Within DFT-r2SCAN, RhPdCuSn in F-43m is found to have a formation energy per atom of -0.36 eV per atom.
Within HSE06+D3, CdGa2S4 in P-4m2 is found to have a formation energy per atom of -0.68 eV per atom.
Within DFT-r2SCAN, Ra2AlNbO6 in Fm-3m is found to have a formation energy per atom of -3.09 eV per atom.
Co2NiAl3 in Cmcm was studied in DFT-r2SCAN, where its formation energy per atom equals -0.58 eV per atom.
Within r²SCAN+rVV10, monoclinic Li3InCl6 is found to have a formation energy per atom of -1.84 eV per atom.
Within r²SCAN+rVV10, TaSe2Cl2 in P-1 is found to have a formation energy per atom of -1.10 eV per atom.
Experiment gives BaO (Fm-3m) a formation enthalpy of -558.1 kJ/mol (cubic, 293 K). B1 BaO was studied in DFT-r2SCAN, where its formation energy per atom equals -2.76 eV per atom.
Sr2AlAsO6 in Fm-3m was studied in r²SCAN+rVV10, where its formation energy per atom equals -2.77 eV per atom.
RbAcTiO4 in P212121 was studied in DFT-r2SCAN, where its formation energy per atom equals -3.23 eV per atom.
In experiments on Sr(IO3)2 (P-1), the formation enthalpy is -1019.2 kJ/mol, or -1.1737 eV/atom (298 K). Within r²SCAN+rVV10, Sr(IO3)2 in Aea2 is found to have a formation energy per atom of -1.19 eV per atom.
HfTe3 in P21/m was studied in rev-vdW-DF2, where its formation energy per atom equals -0.62 eV per atom.
As measured, MgO (Fm-3m) has a formation enthalpy of -601.7 kJ/mol (298 K, Kubaschewski thermochemical tables). periclase (MgO) was studied in DFT-PBEsol, where its formation energy per atom equals -2.77 eV per atom.
RuSb2Te in P-1 was studied in DFT-r2SCAN, where its formation energy per atom equals -0.31 eV per atom.
Within r²SCAN+rVV10, ZrPdAu in P4/mmm is found to have a formation energy per atom of -0.77 eV per atom.
MoTcP in Pnma was studied in DFT-r2SCAN, where its formation energy per atom equals -0.45 eV per atom.
AgCuZnCl4 in Pc was studied in DFT-r2SCAN, where its formation energy per atom equals -0.92 eV per atom.